DFT results

Within PBEsol, CaMgZnSi2 [I-4m2] is found to have an elastic constant C33 of 120.1 GPa, an elastic constant C44 of 27.25 GPa, a Hill-averaged Poisson ratio of 0.300, a longitudinal acoustic velocity (polycrystalline average) of 5.675 km/s, a vt (polycrystal) of 3.031 km/s and a Debye temperature from elastic constants of 376.9 K.
CsRbAg2SSe [Amm2] was studied in PBEsol, where its calculated minimum direct band gap equals 1.724 eV.
Li2InGaSe2Te2 [C2] was studied in SevenNet-l3i5 (machine-learned potential), where its formation energy equals -0.8 eV atom⁻¹.
Ag2SnGeSi2P6 [P1] (P1 configuration, 50% heteroatomic pairs) was studied in PET-MAD-S 1.6 (machine-learned potential), where its energy relative to the P1 ordering with 71% unlike pairs equals -1.945 meV/atom.
SrYMg4Ir2 [Amm2] was studied in HSE06, where its calculated energy band gap equals 0.0 eV.
GaSeTe [P1] was studied in rMGGAC, where its average electron effective mass equals 0.30 m0.
Y2ScAlN4 [C2/m] was studied in PBEsol, where its formation energy equals -1.6 eV atom⁻¹.
InCo5S8 [C2/m] was studied in MACE-MPA-0 (machine-learned potential), where its formation energy equals -0.4 eV atom⁻¹.
Ru4IrPdGe2 [P-4m2] was studied in PBEsol, where its cell volume per atom equals 14 A^3/atom.
Within r²SCAN-L, ZrCu4Zn [F-43m] is found to have a cell volume per atom of 14 A^3/atom.
Within CAM-B3LYP, tetragonal calcium titanium trioxide (+0.75% [110] uniaxial strain) is found to have a calculated minimum direct band gap of 6.868 eV. As measured, unstrained CaTiO3 (orthorhombic perovskite, Pnma) has a smallest direct gap of 3.5 eV (Gamma-Gamma, approximate).
V3Ru4Zn [R-3m] was studied in LDA (VWN), where its density of states N(E) averaged over approximately EF ± 0.2 eV equals 0.626 states/eV per atom.
hanawaltite (Hg7O3Cl2) (under biaxial strain of +1% in the (001) plane) was studied in r²SCAN (remark: without LO-TO splitting), where its maximum zone-center phonon frequency (no LO-TO splitting) equals 555 cm⁻¹.
In2PAs [P-4m2] was studied in r²SCAN, where its cell volume per atom equals 27 A^3/atom.
C18H16Cl2N4Pd [P-1] (at 0.5 gigapascals) was studied in r²SCAN+D3(BJ), where its cell volume per atom equals 10 A^3/atom. When C18H16Cl2N4Pd (P-1) at ambient pressure is measured, the volume is 10.83 Å³/atom (293 K, diffraction).
Within HSE06@PBE, Ga5P3As2 [C2] is found to have a calculated energy band gap of 2.1 eV. In experiments on GaAs0.4P0.6 (alloy, F-43m), the band gap is 2.1 eV (300 K).